| Crystal | Space group | System | Theory | Remark | Result | experiment |
|---|---|---|---|---|---|---|
| tetragonal ordered Hf0.75Zr0.25S2 | P-4m2 | - | GGA-PBE | - | mean electron mass 0.50 m_e | - |
| A-type lanthanum(III) oxide | - | biaxial ε_∥ = -0.5%, (0001) plane | GGA-PBE | - | static permittivity 30.0 | unstrained La2O3 (P-3m1): static permittivity 30 (approximate) |
| rhombohedral Hf4C3N | R-3m | - | AM05 | - | density of states within about 0.2 eV of the Fermi level 0.150 states/eV per atom | - |
| orthorhombic barium dichloride (BaCl2) | Pnma | ε_biax = -2.25% in the (100) plane, all other strains zero | GGA-PBEsol | - | energy relative to the unstrained cell 8.415 meV/atom; mean in-plane stress, positive in tension -2.142 GPa | - |
| orthorhombic In4O4SSe | Pmmm | ε_biax = +2% in the (001) plane, all other strains zero | GGA-PBE | - | calculated band gap 0.00 eV | - |
| hexagonal GdCo3B2 | P6/mmm | -1.5% axial strain in the [0001] direction | GGA-PBEsol | doubtful | energy relative to the unstrained cell 1.657 meV/atom | - |
| orthorhombic cesium strontium bromide (CsSrBr3) | Pnma | biaxial ε_∥ = +2%, (001) plane | SevenNet-0 (machine-learned potential) | - | volume 43.1 Å³/atom | - |
| PdIrGe | P4/nmm | - | GGA-PBE | - | density of states within about 0.2 eV of the Fermi level 0.701 states/eV per atom; Drude plasma energy (mean over directions) 4.429 eV; Drude plasma energy (in the basal plane) 4.705 eV; Drude plasma energy (along c) 3.818 eV; resistivity times mean free path, ρλ (mean over directions) 10.79 10⁻¹⁶ Ω m²; resistivity times mean free path, ρλ (in the basal plane) 9.944 10⁻¹⁶ Ω m² | - |
| tetragonal CsLaAu4O8 | I-4 | - | MACE-MPA-0+D3(BJ) (machine-learned potential) | - | shear modulus (Hill average) 33.27 GPa; Young's modulus (Hill average) 89.80 GPa; elastic constant C11 125.3 GPa; elastic constant C12 68.25 GPa; elastic constant C13 80.45 GPa; elastic constant C33 228.0 GPa | - |
| zinc blende ZnS | - | biaxial ε_∥ = -1%, (001) plane | GGA-PBEsol | - | energy relative to the unstrained cell 1.290 meV/atom; mean in-plane stress, positive in tension -0.966 GPa | - |
| Sr2FeNiO6 | P4/mmm | +3.38% shear strain between [001] and [100] | GGA-PBE | doubtful | spin polarisation near the Fermi level -40.82 % | - |
| rhombohedral Mn2Se3 | R-3 | - | revTPSS | - | net moment 0.00 μB/atom | - |
| trigonal Nb4CN3 | P3m1 | biaxial ε_∥ = -2.25%, (0001) plane | r²SCAN | - | density of states within about 0.2 eV of the Fermi level 0.295 states/eV per atom; energy relative to the unstrained cell 14.06 meV/atom; mean in-plane stress, positive in tension -7.539 GPa | - |
| monoclinic BiSbTe3 | P21/m | biaxial ε_∥ = +0.5%, (001) plane | r²SCAN+D4 | - | calculated smallest direct gap 0.338 eV | - |
| orthorhombic ZnVCrO4 | Imma | - | PET-OMat-S (machine-learned potential) | - | lowest optical phonon at the zone centre (negative if imaginary) 165.8 cm⁻¹ | - |
| rhombohedral In2AsAl2N5 | R3m | - | PBE+D3 | - | density of states within about 0.2 eV of the Fermi level 0.085 states/eV per atom | - |
| rhombohedral aluminium antimonide (AlSb) | R-3m | at p = 2 GPa | PET-OMAD-S (machine-learned potential) | - | elastic constant C11 83.00 GPa; elastic constant C12 70.05 GPa; elastic constant C13 60.86 GPa; elastic constant C33 96.32 GPa; elastic constant C44 11.59 GPa | - |
| CsCl-type ruthenium monoaluminide | - | -4.5% axial strain in the [001] direction | DFT-LDA | - | volume 12.8 Å³/atom | unstrained RuAl (Pm-3m): volume 13.39 Å³/atom (diffraction) |
| beta′-molybdic oxide | - | - | r²SCAN | - | volume 13.4 Å³/atom | volume 13.18 Å³/atom (diffraction) |
| rhombohedral ordered ZnS0.6Se0.4 | R3m | at p = 2 GPa | r²SCAN+D3(BJ)-ATM | - | volume 20.1 Å³/atom | - |
| 2H-chromium diselenide | - | biaxial ε_∥ = -1%, (0001) plane | rev-vdW-DF2 | without LO-TO splitting | top optical phonon 397 cm-1 | - |
| hexagonal Mn2CoPdGe2 | P-6m2 | - | MACE-MPA-0 (machine-learned potential) | - | volume 13.8 Å³/atom | - |
| tetragonal PbTi2SnO6 | P4/mmm | at p = 3 GPa | HSE | - | calculated band gap 2.26 eV | - |
| rhombohedral ordered AlAs0.5Sb0.5 | R3m | - | SevenNet-l3i5 (machine-learned potential) | - | bulk modulus 56 GPa | - |